Simulation summary

[PET-OMAD-S (machine-learned potential)] γ-LiBO₂, -1.5% uniaxial strain along [001]: cell volume per atom = 7.1 A^3/atom; vs experimental value: unstrained LiBO2 (P21/c): volume = 9.26 Å³/atom (diffraction)
[PBEsol] ZnTe: cell volume per atom = 27.8 A^3/atom; vs experimental value: volume = 28.08 Å³/atom (diffraction)
[PBE] TiHfSr₂O₆ (Amm2): cell volume per atom = 13.4 A^3/atom
[revPBE] HfSc3N4 (Pm-3m), +1.5% uniaxial strain along [001]: cell volume per atom = 11.8 A^3/atom
[PBE] Hf2S (P63/mmc): cell volume per atom = 19.5 A^3/atom
[rVV10] Sn₄C₉Si₃ (P3m1), at 8 GPa: cell volume per atom = 12.3 A^3/atom
[MACE-MPA-0+D3(BJ) (machine-learned potential)] anatase HfO₂: cell volume per atom = 14.1 A^3/atom; vs experimental value: HfO2 (P21/c): volume = 11.53 Å³/atom (diffraction)
[PBE+U] CsYNiF6 (Imma): cell volume per atom = 18.8 A^3/atom
[MACE-MPA-0 (machine-learned potential)] Co₇Zr₄Ge₆ (Im-3m): cell volume per atom = 14.6 A^3/atom
[PBE+D3(BJ)] SbNbS₄ (P-6m2): cell volume per atom = 20.1 A^3/atom
[PBE] Ti6AlSiC4 (P-6m2), at 8 GPa: cell volume per atom = 11.9 A^3/atom
[MACE-MPA-0 (machine-learned potential)] ZrGeO₄ (P-4m2), at 3 GPa: cell volume per atom = 10.8 A^3/atom; vs experimental value: ZrGeO4 (I41/a) at ambient pressure: volume = 10.41 Å³/atom (diffraction)
[PBEsol] SnSiC₂ (P3m1), +1.5% uniaxial strain along [1-100]: cell volume per atom = 13.2 A^3/atom
[PBEsol] TiZrN₂ (P4/mmm): cell volume per atom = 10.7 A^3/atom
[MACE-MPA-0 (machine-learned potential)] Zn5HgTe6 (P3m1): cell volume per atom = 31.0 A^3/atom
[PET-OMAD-S+D3(BJ) (machine-learned potential)] CuAgS (Pnma), +1% uniaxial strain along [010] (remark: doubtful: it relaxed to a cell whose proportions differ from the given one's by over 8%): cell volume per atom = 15.7 A^3/atom; vs experimental value: unstrained CuAgS (Pmc21): volume = 17.63 Å³/atom (120 K, diffraction)
[LDA] Li2FeNi3O8 (R-3m), +1.5% biaxial strain in the (0001) plane: cell volume per atom = 9.0 A^3/atom
[PBEsol] TmMg₃ (Pm-3m): cell volume per atom = 25.3 A^3/atom
[PET-MAD-S 1.6 (machine-learned potential)] GeSi2O6 (C222), +1% uniaxial strain along [001]: cell volume per atom = 14.5 A^3/atom
[PET-OMat-S (machine-learned potential)] ZrHfCo₄Si₄ (P4/mmm): cell volume per atom = 13.5 A^3/atom
[MACE-MPA-0 (machine-learned potential)] RuTiZrSr₃O₉ (P3m1), -1.6% uniaxial strain along [0001]: cell volume per atom = 13.1 A^3/atom
[PBEsol] NbTaN₂ (P-3m1), P-3m1 order with 12% unlike pairs: cell volume per atom = 10.4 A^3/atom
[PBEsol] CuFeLa₄O₈ (Cmmm), -1.6% biaxial strain in the (010) plane: cell volume per atom = 13.8 A^3/atom
[PBEsol] Ni₂OSe (R-3m): cell volume per atom = 11.4 A^3/atom